{"compound": "ordered Hf0.5Zr0.5S1.5Se0.5", "space_group": "P3m1", "method": "PBE+D3(BJ)", "E_form [eV per atom]": -1.6}
{"compound": "Co3Au3PdZn", "space_group": "P4mm", "system": "in the Co3Pt3PdZn lattice", "method": "DFT-PBEsol", "net magnetic moment μ [μ_B/atom]": 0.7}
{"compound": "BaCa2S3", "space_group": "P-3m1", "system": "in the BaSr2S3 lattice", "method": "DFT-PBEsol", "remark": "without LO-TO splitting", "highest optical phonon frequency at Γ [1/cm]": 265}
{"compound": "ordered Si0.5Ge0.5", "space_group": "P-6m2", "system": "biaxial ε_∥ = -1.6%, (0001) plane", "method": "Tersoff (force field)", "cell volume per atom [A^3/atom]": 21}
{"compound": "ordered Sn0.25Si0.75O2", "space_group": "P3m1", "method": "DFT-PBE", "hole effective mass m_h* harmonically averaged over directions [m₀]": 2.177}
{"compound": "GaHf2NbO8", "space_group": "I-4", "method": "DFT-r2SCAN", "cell volume per atom [A^3/atom]": 11}
{"compound": "ordered W0.25Mo0.75S1.5Se0.5", "space_group": "Pm", "system": "-1% [010] uniaxial strain", "method": "r2SCAN+D3(BJ)", "cell volume per atom [A^3/atom]": 18}
{"compound": "TiVO4", "space_group": "C2/c", "method": "revPBE", "near-Fermi-level density of states (DOS, window half-width ≈ 0.4 eV) [states/eV per atom]": 0.345, "degree of spin polarisation around E_F [%]": 93.16, "largest atomic spin magnetic moment [μB]": 1.113}
{"compound": "hcp cadmium", "system": "under 2 GPa", "method": "SCAN", "near-Fermi-level density of states (DOS, window half-width ≈ 0.2 eV) [states/eV per atom]": 0.192, "average v_F [10⁵ m/s]": 14.72}
{"compound": "ordered BaZr0.5Ti0.5Se3", "space_group": "Pmm2", "system": "under 1.5 GPa", "method": "DFT-PBE", "cell volume per atom [A^3/atom]": 27}
{"compound": "La2WO6", "space_group": "P2_12_12_1", "system": "uniaxial [010] strain of +2%, laterally clamped", "method": "DFT-PBEsol", "energy difference ΔE with respect to the unstrained lattice [meV atom⁻¹]": 2.830, "uniaxial stress (+ tensile, − compressive) [GPa]": 3.452}
{"compound": "HfGeTi2S8", "space_group": "Pmm2", "method": "optB86b-vdW", "calculated min. direct gap [eV]": 0.314}
{"compound": "Pt3Zn3Sb2", "space_group": "Pmm2", "method": "PET-OMAD-S (machine-learned potential)", "remark": "without LO-TO splitting", "highest optical phonon frequency at Γ [1/cm]": 202}
{"compound": "LiInPtSn", "space_group": "F-43m", "method": "PET-MAD-S 1.6 (machine-learned potential)", "remark": "without LO-TO splitting", "highest optical phonon frequency at Γ [1/cm]": 288}
{"compound": "WRu3O8", "space_group": "Cmmm", "method": "DFT-PBE", "near-Fermi-level density of states (DOS, window half-width ≈ 0.4 eV) [states/eV per atom]": 0.512}
{"compound": "WMoO6", "space_group": "Pmm2", "system": "+2% biaxial strain in the (010) plane", "method": "DFT-PBEsol", "distance from Mo to its farthest first-shell neighbor [angstrom]": 1.934, "ε_zz (z normal to the (010) plane) [%]": -0.709}
{"compound": "CuGaSe2", "space_group": "P4/mmm", "experiment": "CuGaSe2 (I-42d): formation enthalpy -316.6 kJ/mol, or -0.8203 eV/atom", "method": "DFT-r2SCAN", "remark": "doubtful: it includes the strain energy of another functional's geometry", "E_form [eV per atom]": -0.3}
{"compound": "magnesium titanate", "space_group": "C2/m", "method": "DFT-PBE", "remark": "doubtful", "conduction-band effective mass [m₀]": 5.14}
{"compound": "chalcopyrite zinc germanium arsenide", "space_group": "I-42d", "system": "biaxial ε_∥ = -0.5%, (110) plane", "experiment": "unstrained ZnGeAs2 (I-42d): volume 22.40 Å³/atom (diffraction)", "method": "PET-MAD-S 1.6 (machine-learned potential)", "cell volume per atom [A^3/atom]": 22}
{"compound": "IrPdGe", "space_group": "P-62m", "method": "DFT-PBE", "near-Fermi-level density of states (DOS, window half-width ≈ 0.2 eV) [states/eV per atom]": 0.647}
{"compound": "MgZn6Se7", "space_group": "R3m", "system": "(0001) in-plane biaxial strain of +1.6%, no out-of-plane cell relaxation", "method": "DFT-PBE", "calculated bandgap energy [eV]": 1.1}
{"compound": "ZnTiCSe", "space_group": "R3m", "method": "SevenNet-l3i5 (machine-learned potential)", "E_form [eV per atom]": 0.0}
{"compound": "CsCl-type rubidium bromide", "system": "+1.5% [110] uniaxial strain", "experiment": "unstrained RbBr (cubic, Fm-3m): density 3.35 g/cm³ (298 K)", "method": "DFT-PBEsol", "theoretical density [g/cc]": 4.039, "mean nearest-neighbour (NN) spacing [angstrom]": 3.509, "shortest Rb–X distance (X in the first shell) [angstrom]": 3.509, "distance from Rb to its farthest first-shell neighbor [angstrom]": 3.561, "average strain perpendicular to the loading direction [%]": -0.404}
{"compound": "1T-hafnium diselenide", "system": "biaxial ε_∥ = +0.75%, (0001) plane", "method": "r2SCAN+rVV10", "energy difference ΔE with respect to the unstrained lattice [meV atom⁻¹]": 1.217, "mean biaxial stress (tension positive) [GPa]": 1.089}